HSE06@PBE predicts that alpha-GeTe (R3m, no. 160) has a calculated direct band gap of 0.761 eV.
GW (G0W0@PBEsol) gives Ge5Si3 (P3m1) a calculated direct band gap of 0.868 eV.
PBEsol+D3(BJ) predicts that Ga4TeSe3 (P3m1, no. 156) has a calculated direct band gap of 0.342 eV.
DFT-PBEsol predicts that Na3AlCSe (Ima2, no. 46) has a calculated direct band gap of 0.938 eV.
GW (G0W0@PBE) predicts that LaYAl2O6 (Imm2) (+1.5% biaxial strain in the (001) plane) has a calculated direct band gap of 6.189 eV.
HSE06@PBE predicts that the zinc tantalum oxide ZnTa2O6 (P42/mnm, no. 136) has a calculated direct band gap of 4.758 eV. Experiment gives ZnTa2O6 (Pbcn) a band gap of 4.36 eV.
DFT-HSE06 gives the scandium aluminum oxide ScAl3O6 (P-3m1, no. 164) (at 4 GPa) a calculated direct band gap of 6.023 eV.
MS2 predicts that α-PbO (-0.5% biaxial strain in the (001) plane) has a calculated direct band gap of 2.281 eV. Measurements on unstrained PbO (P4/nmm) find a smallest direct gap of 2.84 eV (300 K, optical absorption).
DFT-PBEsol predicts that NbNO (I41md, no. 109) (+2% uniaxial strain along [110], other dimensions held) has a calculated direct band gap of 1.396 eV. In experiments on NbNO (P21/c), the optical gap is 2.1 eV (at an unstated temperature, on a film).
AM05 predicts that Ag3AsO3 (R3c, no. 161) has a calculated direct band gap of 2.210 eV.
DFT-PBEsol predicts that the barium lanthanum silver sulfide Ba2LaAg5S6 (C2/m, no. 12) has a calculated direct band gap of 1.427 eV.
HSE06@PBE gives the indium gallium aluminum nitride In3GaAl2N6 (P3m1, no. 156) (-1.2% biaxial strain in the (11-20) plane) a calculated direct band gap of 1.696 eV.